Computed values

Formula & Symmetry & Case & experiment & Functional & Remark & Result \\
\hline
lanthanum yttrium antimonide LaYSb2 & R-3m, no. 166 & - & - & MACE-MPA-0 (machine-learned potential) & - & G_VRH 32.35 GPa; E_Hill 80.80 GPa; elastic stiffness constant C11 94.85 GPa; elastic stiffness constant C12 29.14 GPa; elastic stiffness constant C13 37.89 GPa; elastic stiffness constant C33 83.16 GPa \\
BaPtZnGa intermetallic & R3m, no. 160 & Va_Ga^{0} defect, 32-atom supercell, elemental reference states & - & PBEsol & doubtful & E_f 1.8 eV \\
NiFe intermetallic & C2/m, no. 12 & (100) surface, 8.2 Å thick film & - & CHGNet 0.3.0 (machine-learned potential) & - & surface energy per unit area 1.1 J/m² \\
GaAl2As3 & Imm2 & (010) surface, 6.1 Å film & - & LDA & doubtful: it includes the strain energy of another functional's geometry & surface energy per unit area 1.0 J/m² \\
zirconium copper selenide Zr2CuSe4 & Fd-3m, no. 227 & - & - & r2SCAN & doubtful: it includes the strain energy of another functional's geometry & heat of formation -1.3 eV per atom \\
GeSi15 & Cm, no. 8 & Va_Si^{0} defect (site 7 of 15), 48-atom host supercell & - & HSE06 & doubtful & total magnetic moment per cell 1.998 Bohr magnetons \\
GeSi7 & Amm2, no. 38 & Ga_Ge defect, substituted fraction x = 1/4 & - & PBEsol & doubtful & substitution energy E_sub 0.6 eV \\
Hf2IrAgSn2 intermetallic & R3m, no. 160 & Ir_Hf^{0} defect (10-fold site), 24-atom host supercell & - & LDA & doubtful: the moment doesn't fit the electron count, so bands are partly filled on this k-mesh & total magnetic moment per cell 0.548 Bohr magnetons; largest local spin magnetic moment μ_spin 0.212 Bohr magnetons \\
In2AlSbAs2 & P3m1 & (11-20) surface, 6.6 Å film & - & PBE & - & ionization potential (IP) 5.0 eV \\
Si4C3Ge & P-4m2, no. 115 & Va_Si^{0} defect (next to 4 C), 32-atom host supercell & - & PBEsol & - & mean outward relaxation of the nearest neighbours around the defect 0.171 Å; largest atomic shift in the host crystal 0.188 Å \\
halite (sodium chloride) & - & (110) surface, 21.8 Å thick film & - & PBEsol & - & mean nearest-neighbour distance 2.769 Å; film thickness t from the outermost nuclear positions 19.85 Å; minimum atomic pair distance r_min 2.692 Å \\
Si5GeC2 & P-42m, no. 111 & - & - & PET-OMAD-S (machine-learned potential) & - & cell volume per atom 15 Å^3/atom \\
Pd6ZnPb intermetallic & P4/mmm, no. 123 & Al_Pb defect, substituted fraction x = 1/4 & - & r2SCAN & - & substitution energy E_sub -1.3 eV \\
Sn4As3 & R-3m & neutral Sn interstitial, 28-atom cell & - & PBE & - & near-Fermi-level density of states (DOS, window half-width ≈ 0.4 eV) 0.344 states/eV per atom \\
PtS2 & - & neutral Pt vacancy in a sheet, under +2% of biaxial strain in its plane, 36-atom cell & - & HSE06@PBE & - & ionization potential (IP) 6.2 eV \\
fluorite-type strontium chloride & Fm-3m, no. 225 & (111) surface, 12.0 Å thick film & - & PBEsol & - & surface energy per unit area 0.2 J/m² \\
tetragonal bismuth oxybromide & - & free-standing 2D crystal, 2-layer stack & BiOBr (P4/nmm): ionisation energy = 5.94 eV (as-prepared powder, UPS) & PBEsol+D3 & - & ionization potential (IP) 7.0 eV \\
HfSiC2 & Cmc2_1, no. 36 & Ga_Si defect, 1 in every 8, with +1.5% equibiaxial strain parallel to (10-10) in the ordered crystal's frame & - & PBEsol & - & lattice parameter a 3.396 Å; lattice parameter b 5.756 Å; length of lattice vector c 10.87 Å; avg. dopant–NN distance (4 neighbors) 2.095 Å; ΔV/V (per-atom volumes) 0.546 % \\
CdSeO4 (cadmium selenate) & Pmn2_1, no. 31 & - & - & PBE & - & cell volume per atom 14 Å^3/atom \\
Hf2ZrS2Se4 & Cm, no. 8 & As_Se defect (site 4 of 4), substituted fraction x = 1/12 & - & optB88-vdW & doubtful: it includes the strain energy of another functional's geometry & substitution energy E_sub 2.1 eV \\
HfZrSe3Te & Pm, no. 6 & free-standing 2D crystal, 2-layer stack & - & r²SCAN+rVV10 & - & electron work function 5.1 eV \\
MgCd3SSe3 & R3m, no. 160 & (11-20) surface, 4.2 Å thick film & - & PBEsol & - & EA 3.8 eV \\
NiCr2O4 & I41/amd & - & NiCr2O4 (Fddd): ordered moment = 1.83 μB (for Ni, 2 K, neutron powder diffraction) & PBEsol & - & near-Fermi-level density of states (DOS, window half-width ≈ 0.4 eV) 0.510 states/eV per atom; spin polarization P close to the Fermi level 96.94 %; largest local spin magnetic moment μ_spin 2.635 Bohr magnetons \\
GeSb2Se2Te2 & R3m, no. 160 & - & - & r²SCAN+rVV10 & - & heat of formation -0.2 eV per atom \\
Ti3Ta3Ru4Cu2 intermetallic & P-3m1, no. 164 & (10-10) surface, 11.4 Å thick film & - & PBEsol & - & electron work function 4.0 eV \\
Ca2N (dicalcium nitride) & R-3m, no. 166 & (11-20) surface, 3.6 Å thick film & - & PBEsol & - & mean nearest-neighbour distance 2.182 Å; film thickness t from the outermost nuclear positions 1.903 Å; minimum atomic pair distance r_min 2.182 Å \\
zirconium nickel arsenide ZrNi4As2 & P4_2/mnm, no. 136 & (001) surface, 9.3 Å thick film & - & PBEsol & - & near-Fermi-level density of states (DOS, window half-width ≈ 0.2 eV) 0.818 states/eV per atom \\
Ge2SSe & Pmc21 & - & Ge2SSe (alloy, Pnma): band gap = 1.28 eV (optical absorption) & HSE06@PBE & - & calculated VBM–CBM gap 1.5 eV \\
RuCuAl4 intermetallic & P4/nmm, no. 129 & Pt_Ru defect, substituted fraction x = 1/4 & - & r2SCAN & - & near-Fermi-level density of states (DOS, window half-width ≈ 0.4 eV) 0.388 states/eV per atom \\
WSiC2 & P3m1, no. 156 & Ga_Si defect (site 2 of 3), substituted fraction x = 1/12 & - & PET-MAD-S 1.6 (machine-learned potential) & - & substitution energy E_sub 1.2 eV \\
AgCu2AuSn2 intermetallic & I4mm, no. 107 & - & - & PBEsol & - & lattice parameter a 4.109 Å; length of lattice vector c 12.61 Å; theoretical density 10.45 g/cm3; mean nearest-neighbour distance 2.669 Å; minimum atomic pair distance r_min 2.627 Å \\
platinum nickel sulfide PtNiS2 & R3m, no. 160 & - & - & SevenNet-l3i5 (machine-learned potential) & doubtful: it includes the strain energy of another functional's geometry & heat of formation -0.1 eV per atom \\